Within DFT-r2SCAN, 4H-germanium (P63/mmc) (+2% equibiaxial strain in (0001)) is found to have an average of the two in-plane principal stresses (tension taken as positive) of 3.262 GPa. Ga2CS (P3m1) was studied in DFT-PBE, where its hole effective mass (harmonic mean over directions) equals 0.320 mₑ. SnSi5 (P3m1) (+2.4% equibiaxial strain in (0001)) was studied in DFT-r2SCAN, where its strain energy equals 14.66 meV/atom and its average of the two in-plane principal stresses (tension taken as positive) equals 4.236 GPa. Within MACE-MPA-0+D3(BJ) (machine-learned potential), MgGaScO4 (Imma) is found to have a ΔEf of -2.9 eV atom⁻¹. A 2D form of ordered W0.5Mo0.5Se2 (+0.75% in-plane uniaxial strain perpendicular to the shortest lattice vector) was studied in DFT-PBEsol, where its strain energy equals 0.585 meV/atom and its σ2D (uniaxial, tensile positive) equals 0.874 N/m. Ba2YMn3O8 (P4/mmm) was studied in DFT-r2SCAN, where its largest single-site spin moment (m_max) equals 3.960 Bohr magnetons. Within DFT-HSE06, K2OsH5Br (I4mm) (remark: not the ground state) is found to have a largest single-site spin moment (m_max) of 1.321 Bohr magnetons. SrCaHfNbO6 (I-4) was studied in DFT-PBEsol, where its ΔEf equals -3.2 eV atom⁻¹. Within DFT-r2SCAN, α-cristobalite SiO2 (P41212) is found to have a calculated minimum direct band gap of 6.212 eV. Measurements on SiO2 (P42/mnm) find an optical gap of 8.75 eV (single crystal, 290 K, optical absorption threshold). Within PBE+U, SrCaTiMnO6 (Pmmm) (+1.5% equibiaxial strain in (001)) is found to have a largest single-site spin moment (m_max) of 3.157 Bohr magnetons. Within DFT (LDA), aluminium phosphide (AlP) (P63/mmc) (at 2 GPa, starting from the P63/mmc structure) is found to have a mean Fermi velocity ⟨vF⟩ of 4.923 10⁵ m/s. ordered Hg0.5Zn0.5Se0.5Te0.5 (R3m) was studied in DFT-PBEsol, where its ΔEf equals -0.3 eV atom⁻¹. CuZn7C2 (P4/mmm) was studied in AM05 (remark: doubtful: it includes the strain energy of another functional's geometry), where its ΔEf equals 0.6 eV atom⁻¹. Within MEAM (force field), α-titanium is found to have an elastic-constant Debye temperature TD of 387.8 K. Experiment gives it a Debye temperature of 420 K (hcp, determined near 4 K). Within revPBE, TaVN (P3m1) is found to have a V/N of 12 Å^3/atom. Within DFT-PBEsol, perite (PbBiO2Cl) (-1% equibiaxial strain in (100)) is found to have a calculated minimum direct band gap of 1.934 eV. In experiments on PbBiO2Cl (Cmcm), the optical gap is 2.45 eV (at an unstated temperature, by diffuse reflectance, on a powder).